HfZrCN (P2/m) (P2/m order with 25% unlike pairs) was studied in SevenNet-l3i5 (machine-learned potential), where its mean atomic volume equals 12.4 Å³ per atom.
Nb₃TaC₄ (Pmmm, #47) (-1.5% uniaxial strain along [001]) was studied in MACE-MPA-0 (machine-learned potential), where its strain energy per atom equals 3.588 meV atom⁻¹ and its applied uniaxial stress (σ > 0 for tension) equals -6.777 GPa.
Within WC, Heusler AlFe₂V is found to have a D(E) averaged from about 0.2 eV below to about 0.2 eV above E_F of 0.102 states/eV per atom.
NbKH₃ (Pm3̄m, #221) was studied in DFT-r2SCAN (remark: without LO-TO splitting), where its highest phonon wavenumber at q = 0 (without LO–TO splitting) equals 1343 cm^-1.
V₂PtP₂Br₂ (C2/m, #12) (-1% uniaxial strain along [100]) was studied in SevenNet-l3i5 (machine-learned potential), where its strain energy per atom equals 0.423 meV atom⁻¹ and its applied uniaxial stress (σ > 0 for tension) equals -0.695 GPa.
Within PET-OMAD-S (machine-learned potential), silicon dioxide (SiO₂) (P3₁21, #152) is found to have a mean atomic volume of 12.9 Å³ per atom. In the lab, it shows a volume of 12.62 Å³/atom (diffraction).
Within DFT-HSE06, GeHf₃O₈ (C2, #5) (+2.25% shear strain between [001] and [010]) is found to have a theoretical direct gap E_g,dir of 6.015 eV.
GaInSe₂ (P6̄m2, #187) was studied in MACE-MPA-0+D3(BJ) (machine-learned potential), where its mean atomic volume equals 27.5 Å³ per atom.
Within PET-MAD-S 1.6 (machine-learned potential), WGeSi (I4mm, #107) (+2.25% biaxial strain in the (100) plane) is found to have a strain energy per atom of 17.48 meV atom⁻¹ and a ⟨σ_∥⟩ (tension positive) of 8.618 GPa.
CrB-type scandium monosilicide was studied in DFT-PBEsol, where its D(E) averaged from about 0.2 eV below to about 0.2 eV above E_F equals 0.532 states/eV per atom and its mean Fermi speed equals 4.154 10⁵ m/s.
Al2CS (P3m1) was studied in WC, where its theoretical bandgap equals 1.57 eV.
Within DFT (LDA), Zn₂SrSb₂ (P4̄m2, #115) is found to have an enthalpy of formation of -0.18 eV per atom.
WNbSe₄ (C2/m, #12) (+1% biaxial strain in the (100) plane) was studied in PBE+D3(BJ), where its longest Se bond length in the first coordination shell equals 2.605 Å and its relative change in the (100) interplanar spacing equals -0.327 %.
Within PET-OMAD-S (machine-learned potential), CuPd₃ (Cmmm, #65) (-0.8% biaxial strain in the (001) plane) is found to have a mean atomic volume of 13.7 Å³ per atom.
Within revPBE, a 2D sheet of GeBi₂Te₄ (+1.5% biaxial strain in its plane) (remark: doubtful) is found to have a valence band maximum below the vacuum level of 4.61 eV.
SnSi₂Ge₃ (I4̄m2, #119) (-3% biaxial strain in the (001) plane) was studied in GFN1-xTB (tight binding), where its strain energy per atom equals 14.40 meV atom⁻¹ and its ⟨σ_∥⟩ (tension positive) equals -3.229 GPa.
Within DFT-PBEsol, Ti2HfCN2 (I4/mmm) is found to have a N(E_F) of 0.385 states/eV per atom.
Cd₄PbSe₅ (Imm2, #44) (+1.5% biaxial strain in the (010) plane, other dimensions held) was studied in DFT-PBE, where its theoretical direct gap E_g,dir equals 1.306 eV.
Within TPSS, Ni₃MoGe₂Si₂ (Pm, #6) (remark: doubtful: it includes the strain energy of another functional's geometry) is found to have an enthalpy of formation of -0.24 eV per atom.
Within DFT-PBE, fluorite-type magnesium fluoride is found to have a lowest Γ-point phonon frequency excluding acoustic modes (imaginary reported as negative) of 234.4 cm^-1, a ⟨ε_∞⟩ of 2.097, a mean long-wavelength refractive index of 1.448 and a n_e − n_o of 0.000. Experiment gives MgF2 (P42/mnm) a size of the birefringence of 0.012 (single crystal, at 589.3 nm). Experiment gives MgF2 (rutile, P42/mnm) an electronic permittivity of 1.9. Experiment gives MgF2 (tetragonal, P42/mnm) a refractive index of 1.38 (anisotropic).
Within DFT-PBE, Nb₂WC₃ (P3̄m1, #164) (+2% biaxial strain in the (0001) plane, other dimensions held) is found to have a D(E) averaged from about 0.2 eV below to about 0.2 eV above E_F of 0.428 states/eV per atom and a ⟨σ_∥⟩ (tension positive) of 13.71 GPa.
Within DFT-r2SCAN, Zr₂PbBaO₆ (Pmm2, #25) (+3% biaxial strain in the (001) plane, other dimensions held) is found to have an avg. NN distance r_NN of 2.224 Å, a distance from barium to the closest atom in its first coordination shell of 2.943 Å and a longest Ba bond length in the first coordination shell of 3.174 Å.
AlGa2As3 (P3m1) was studied in DFT (LDA), where its Voigt–Reuss–Hill shear modulus equals 44.86 GPa, its polycrystalline Young's modulus (Hill) equals 111.9 GPa, its Voigt-Reuss-Hill Poisson ratio ν_VRH equals 0.247, its Vickers hardness H_V from an empirical formula equals 6.773 GPa and its longitudinal wave speed c_L in a polycrystal equals 5.242 km s⁻¹.
Within optB86b-vdW, Co₄GeSn (P6̄m2, #187) is found to have a theoretical bandgap of 0.00 eV.